Simulation summary

[SevenNet-0 (machine-learned potential)] Ba4TlCdSn2 (R-3m, rhombohedral) (remark: without LO-TO splitting): top optical phonon = 59 cm-1
[PET-MAD-S 1.6 (machine-learned potential)] CdSnHg2S4 (Pmmm, orthorhombic) (remark: without LO-TO splitting): top optical phonon = 239 cm-1
[GGA-PBEsol] PbSrRu2O6 (Fm-3m, cubic), at p = 6 GPa: spin polarisation near the Fermi level = 14.37 %
[DFT-LDA] Pb2CuS3 (P-6, hexagonal) (remark: doubtful: it includes the strain energy of another functional's geometry): energy of formation = -0.14 eV/atom
[SevenNet-l3i5 (machine-learned potential)] ordered Cd0.5Hg0.5Te0.875Se0.125 (P3m1, trigonal), +2.4% isotropic strain within the (10-10) plane: volume = 36.8 Å³/atom
[GGA-PBE] Pt2CuIn (P4/mmm, tetragonal), uniaxial strain ε = +1% along [100]: volume = 15.9 Å³/atom
[GGA-PBE] TiNbO4 (Imm2, orthorhombic): volume = 18.5 Å³/atom
[PET-OMAD-S (machine-learned potential)] simple hexagonal elemental tin: elastic constant C44 = 17.76 GPa, Poisson's ratio (Hill average) = 0.284, longitudinal speed of sound in a polycrystal = 3.536 km/s, transverse speed of sound in a polycrystal = 1.943 km/s, elastic Debye temperature = 215.6 K; vs experiment: Sn (I41/amd): Poisson's ratio 0.33 (293 K, annealed), transverse speed of sound 1.67 km/s (polycrystal, 295 K), Debye temperature 199 K (calorimetric, limit T to 0 K); Sn (phase not stated): longitudinal speed of sound 3.32 km/s (bulk (plate) velocity)
[PET-OMAD-S (machine-learned potential)] In2GaN2As (Imm2, orthorhombic): elastic Debye temperature = 321.0 K
[r²SCAN] In4GaSb5 (Imm2), -1.2% uniaxial strain along [001]: volume = 33.8 Å³/atom
[CHGNet 0.3.0 (machine-learned potential)] Fe2Co3Pt3 (P-4m2, tetragonal), +0.8% isotropic strain within the (001) plane: volume = 13.0 Å³/atom
[GGA-PBE] orthorhombic tridymite (SiO2) (C2221) (remark: without LO-TO splitting): top optical phonon = 1220 cm-1; vs experiment: SiO2 (rutile (stishovite), P42/mnm): highest zone-centre phonon 967 cm⁻¹ (Raman scattering)
[HSE06@PBE] ordered Cd0.5Zn0.5Se (R3m, rhombohedral), +4.5% (0001) biaxial strain, out-of-plane dimension fixed: calculated smallest direct gap = 1.349 eV; vs experiment: unstrained Cd0.5Zn0.5Se (alloy, F-43m): band gap 2.1 eV (experimental value quoted from Adachi's 2009 compilation)
[GGA-PBEsol] NbWMoS6, ultrathin sheet: density of states within about 0.2 eV of the Fermi level = 0.347 states/eV per atom
[DFT-LDA] ordered NbSe0.5Te1.5, ultrathin sheet, uniaxial strain of -0.8% parallel to the shortest primitive vector (remark: doubtful): work function = 5.28 eV
[GGA-PBE] SrNi4As6 (C2/c, monoclinic): lattice constant a = 8.382 Å, lattice constant b = 8.041 Å, lattice constant c = 11.41 Å, β of the conventional cell = 91.50 °
[GGA-PBEsol] ordered Na0.75Li0.25S (P-3m1, trigonal), -1.2% isotropic strain within the (0001) plane (remark: doubtful): hole mass (harmonic mean over directions) = 1.495 m_e
[r²SCAN] BaFe2P2O8 (P-1): largest spin moment on one atom = 3.647 μB; vs experiment: BaFe2P2O8 (R-3): ordered moment 5 μB (for Fe, powder neutron diffraction)
[r²SCAN] rock-salt silver(I) bromide (Fm-3m, cubic), +1% (111) biaxial strain, out-of-plane dimension fixed (remark: doubtful): hole mass (harmonic mean over directions) = 0.591 m_e; vs experiment: unstrained AgBr (Fm-3m): hole mass 0.79 m_e (single crystal, polaron mass; one of two values from band anisotropy, cyclotron resonance)
[GFN1-xTB (tight binding)] wurtzite indium(III) nitride, -2% isotropic strain within the (10-10) plane: volume = 17.0 Å³/atom; vs experiment: unstrained InN (P63mc): volume 15.39 Å³/atom (diffraction)
[GGA-PBE] Al2NbRu3 (P4/mmm, tetragonal): density of states within about 0.2 eV of the Fermi level = 0.402 states/eV per atom
[PET-OMAD-S (machine-learned potential)] HfZr2N3 (Cmcm, orthorhombic): volume = 11.6 Å³/atom
[DFT-LDA] Sc2IrCoO6 (P4mm, tetragonal) (remark: doubtful: it includes the strain energy of another functional's geometry): energy of formation = -2.09 eV/atom
[GGA-PBEsol] La2YCu3O6 (C2/m, monoclinic): energy of formation = -2.35 eV/atom